Calculated properties

With PBEsol, we obtain for K_Ba in cubic BaCl2 (Fm-3m) (K doping level: 25%) (remark: doubtful) a total spin moment m_s of the cell of 0.223 μB and a largest atomic spin magnetic moment of 0.026 μB. Calculations on Bi_Mo in 2H-MoTe2 (P6_3/mmc) (1 out of 8) with rVV10 yield a ΔE_sub of 2.88 eV. With MACE-MPA-0+D3(BJ) (machine-learned potential), we obtain for rhombohedral Sc4InGaAl2O12 (R3) an E_f of -3.14 eV/atom. With PBE, we obtain for orthorhombic Cd2Hg3SeTe4(100) surface (Imm2) (6.8 Å thick layer) a VBM depth below vacuum of 5.14 eV. With PBEsol, we obtain for monoclinic magnesium zinc cadmium oxide Mg2Zn3CdO6 (Cm) (remark: doubtful) a low-frequency dielectric constant of 9.1. Calculations on orthorhombic titanium molybdenum nitride Ti3MoN2 (Imm2) with PBE yield an electronic DOS in a window of about ±0.2 eV centered on the Fermi energy of 0.655 states/eV per atom. In the lab, the (110) surface of ZnTe (F-43m) shows an ionisation energy of 5.76 eV ((110) face). Calculations on the (110) surface of ZnTe (F-43m) (10.9 Å film) with PBEsol yield a VBM depth below vacuum of 5.24 eV. Calculations on VCrB4 (Immm) with PBEsol yield a density ρ of 5.395 g/cm^3, an average nearest-neighbor distance of 1.896 Å, a cell parameter a of 2.977 Å, a b-axis lattice constant of 5.140 Å, a unit-cell edge length c of 5.881 Å and an average nearest-neighbor distance around V (CN = 12) of 2.259 Å. Calculations on hexagonal scandium tantalum niobium nitride Sc2TaNbN4 (P-6m2) with PET-OMat-S (machine-learned potential) yield an atomic volume of 10.9 Å^3/atom. When GaSb (F-43m) is measured, the electron affinity is 4.06 eV (approximate value). Calculations on wurtzite GaSb(11-20) surface (8.6 Å thick layer) with PBE+D3(BJ) yield a CBM depth below vacuum of 3.62 eV. With PBE+D3(BJ), we obtain for Br_S (next to 3 V) in hexagonal tungsten vanadium sulfide WVS4 (P-6m2) (Br doping level: 25%) a total spin moment m_s of the cell of 0.000 μB and a largest atomic spin magnetic moment of 0.000 μB. Calculations on rhombohedral ordered In0.2Ga0.8P(11-20) surface (R3m) (5.9 Å thick layer) with PBEsol yield an average nearest-neighbor distance of 2.354 Å, a geometric slab thickness excluding atomic radii of 4.673 Å and a shortest interatomic distance of 2.316 Å.